Simulation summary

HSE06 hybrid DFT predicts that Ni₂HTeO₆ in P1, #1 has a calculated least direct gap of 2.14 eV and a calculated band gap with spin-orbit coupling of 2.12 eV.
HSE06 hybrid DFT predicts that In2USnSe4 in P2/m has a calculated least direct gap of 0.95 eV.
HSE06 hybrid DFT predicts that the cesium magnesium cadmium fluoride Cs₃Mg₂CdF₉ in P3̄m1, #164 has a calculated least direct gap of 7.46 eV and a calculated band gap with spin-orbit coupling of 7.32 eV.
HSE06 hybrid DFT gives C₄H₃FN₂O₂ in P2₁/c, #14 a calculated least direct gap of 4.47 eV and a calculated band gap with spin-orbit coupling of 4.41 eV.
HSE06 hybrid DFT gives SrCoTeO₅ in C2/c, #15 a calculated least direct gap of 2.80 eV and a calculated band gap with spin-orbit coupling of 2.78 eV.
HSE06 hybrid DFT predicts that Ag₂AlBS₄ in I4̄, #82 has a calculated least direct gap of 3.41 eV and a calculated band gap with spin-orbit coupling of 3.21 eV.
r²SCAN+rVV10 predicts that the cesium lithium aluminum arsenide Cs₂LiAlAs₂ in Ibam, #72 has a calculated least direct gap of 1.85 eV.
HSE06 hybrid DFT gives the manganese platinum oxide MnPt₂O₆ in P3̄1m, #162 a calculated least direct gap of 1.34 eV.
HSE06 hybrid DFT predicts that Cr₃Am(BO₃)₄ in C2, #5 has a calculated least direct gap of 3.34 eV.
Measurements on Mo2TeSe3 (alloy, P63/mmc) find an optical gap of 1.42 eV (1 layer, photoluminescence peak). HSE06 hybrid DFT predicts that Mo2TeSe3 in P3m1 has a calculated least direct gap of 1.35 eV, a calculated band gap with spin-orbit coupling of 1.05 eV and a calculated least direct gap with spin-orbit coupling of 1.19 eV.
HSE06 hybrid DFT gives K3NaHf2S6 in C2/m a calculated least direct gap of 3.39 eV, a calculated band gap with spin-orbit coupling of 3.15 eV and a calculated least direct gap with spin-orbit coupling of 3.38 eV.
As measured, CaSnO3 (orthorhombic perovskite, Pnma) has a band gap of 4.4 eV. HSE06 hybrid DFT gives the calcium tin oxide CaSnO₃ in Imma, #74 a calculated least direct gap of 4.08 eV, a calculated band gap with spin-orbit coupling of 3.97 eV and a calculated least direct gap with spin-orbit coupling of 4.08 eV.